Computed values

Q: What does r2SCAN+D3(BJ) give for C26H16O2 (space group No. 14)?
A: The volume is 9.6 Å³/atom.
Measurements on it find a volume of 10.26 Å³/atom (296 K, diffraction).

Task: estimate the DFT (PBEsol) result for WC-type zirconium monotelluride.
Answer: volume 23.3 Å³/atom
When ZrTe (P-6m2) is measured, the volume is 23.68 Å³/atom (diffraction).

Task: estimate the optB88-vdW result for CaZn (space group No. 123).
Answer: volume 23.0 Å³/atom

Task: estimate the rVV10 result for C5H4Br2OS2 (space group No. 15).
Answer: volume 14.7 Å³/atom
When it is measured, the volume is 15.00 Å³/atom (100 K, diffraction).

Task: estimate the PET-OMAD-S+D3(BJ) (machine-learned potential) result for GaAl5P4As2 (space group No. 8) (ε_biax = +2% in the (001) plane).
Answer: volume 21.1 Å³/atom

Q: What does EAM (force field) give for Ag8Al (space group No. 12)?
A: The volume is 17.0 Å³/atom.

Q: What does PET-OMAD-S (machine-learned potential) give for Cs6TeSO8F2 (space group No. 216) (ε_biax = +1.5% in the (111) plane)?
A: The volume is 24.8 Å³/atom.

Q: What does MACE-MPA-0 (machine-learned potential) give for Zn3P2O8 (space group P-1) (-1.5% uniaxial strain along [010])?
A: The volume is 11.7 Å³/atom.
As measured, unstrained Zn3P2O8 (C2/c) has a volume of 12.80 Å³/atom (diffraction).

Q: What does HSE12 give for NaScTe2 (space group R-3m)?
A: The volume is 28.8 Å³/atom.

Task: estimate the SevenNet-0 (machine-learned potential) result for YGaN2 (space group No. 12).
Answer: volume 12.4 Å³/atom

Task: estimate the SevenNet-l3i5 (machine-learned potential) result for Rh3Pt2 (space group R-3m).
Answer: volume 14.8 Å³/atom

Task: estimate the DFT (PBEsol) result for NbV2C (space group No. 63).
Answer: volume 11.6 Å³/atom

Q: What does DFT (PBEsol) give for In3Ga4N6As (space group No. 8)?
A: The volume is 14.4 Å³/atom.

Task: estimate the SCAN+rVV10 result for Lu2TeS (space group R-3m).
Answer: volume 22.6 Å³/atom

Task: estimate the MACE-MPA-0 (machine-learned potential) result for Co3PtN (space group No. 115) (remark: not the ground state).
Answer: volume 10.6 Å³/atom

Q: What does DFT (PBEsol) give for Pd5Cu (space group Cmmm) (+0.75% biaxial strain in the (001) plane)?
A: The volume is 14.1 Å³/atom.